{"compound": "orthorhombic Ta12RhAuSb2", "space_group": "Pmm2", "method": "PBEsol+DMFT", "max. long-lived d moment (PM state) [μB]": 0.059, "largest instantaneous d-shell magnetic moment [μB]": 1.305, "quasiparticle mass enhancement": 1.005}
{"compound": "hexagonal YInO3", "space_group": "P63cm", "system": "substitutional Te impurity at the In site, 1 out of 6", "method": "HSE06 hybrid DFT", "remark": "doubtful: a missing or small moment may come from starting with too little spin, or none", "computed largest energy gap near the Fermi level [eV]": 1.420, "computed energy gap between occupied and unoccupied states [eV]": 0.000, "net μ_spin per cell [μB]": 0.000, "maximum site-projected spin moment [μB]": 0.000, "lab value": "undoped YInO3 (P63cm): band gap = 3.8 eV (powder, diffuse reflectance edge)"}
{"compound": "rhombohedral InAl3P2Sb2", "space_group": "R3m", "method": "r2SCAN meta-GGA", "unit-cell parameter a [Å]": 4.198, "cell length c [Å]": 41.06}
{"compound": "rhombohedral Sr2MgZn", "space_group": "R3m", "system": "(11-20)-oriented surface, 9.5 Å thick film", "method": "DFT-LDA", "average DOS within approximately ±0.2 eV of the Fermi level [states/eV per atom]": 1.076}
{"compound": "monoclinic Mg6TeSe5", "space_group": "C2/m", "method": "vdW-DF-cx", "remark": "doubtful: it includes the strain energy of another functional's geometry", "ΔH_mix relative to MgSe (Fm-3m) and MgTe (Fm-3m) [meV atom⁻¹]": 16.82}
{"compound": "Ti8C2N3", "space_group": "C2/m", "system": "neutral Ti vacancy (next to 1 C and 3 N), 26-atom cell, from the pure elements", "method": "PET-MAD-S 1.6 (machine-learned potential)", "E_form [eV]": 4.32}
{"compound": "rhombohedral Y5CN4", "space_group": "R-3m", "method": "r2SCAN+SOC", "average DOS within approximately ±0.4 eV of the Fermi level [states/eV per atom]": 0.236}
{"compound": "hexagonal PbO", "space_group": "P63mc", "method": "r2SCAN+rVV10", "unit-cell parameter a [Å]": 3.982, "cell length c [Å]": 12.19}
{"compound": "trigonal Hf2ZrNbS8", "space_group": "P-3m1", "method": "r2SCAN+D3(BJ)", "unit-cell parameter a [Å]": 3.580, "cell length c [Å]": 23.46}
{"compound": "monoclinic AgAs2", "space_group": "P21/c", "method": "r2SCAN+D3(BJ)", "volume [Å³ per atom]": 22.3}
{"compound": "Cd6Zn2SSe7", "space_group": "P3m1", "system": "neutral Cd vacancy (site 4 of 6), 48-atom cell", "method": "HSE06 hybrid DFT", "computed largest energy gap near the Fermi level [eV]": 1.139, "computed energy gap between occupied and unoccupied states [eV]": 0.000, "maximum site-projected spin moment [μB]": 0.078}
{"compound": "tetragonal Cs2AgCuBr6", "space_group": "I4/mmm", "system": "(100)-oriented surface, 14.8 Å thick film", "method": "HSE06 hybrid DFT", "surface formation energy [J/m2]": 0.10}
{"compound": "orthorhombic BaNb2O6", "space_group": "Pbam", "system": "substitutional Re impurity at the Nb site, 1 out of 8", "method": "PET-OMat-S (machine-learned potential)", "substitutional energy [eV]": 4.54}
{"compound": "tetragonal Y2TeSe", "space_group": "P4mm", "system": "(110)-oriented surface, 5.8 Å thick film", "method": "LDA+SOC", "electron work function [eV]": 3.45}
{"compound": "monoclinic Zn2Si3O8", "space_group": "C2/m", "system": "substitutional Cd impurity at the Zn site, 1 out of 6", "method": "PET-OMat-S (machine-learned potential)", "substitutional energy [eV]": 1.58}
{"compound": "orthorhombic Zr3RuO", "space_group": "Cmcm", "system": "(110)-oriented surface, 6.3 Å thick film", "method": "HSE06 hybrid DFT", "electron work function [eV]": 3.02}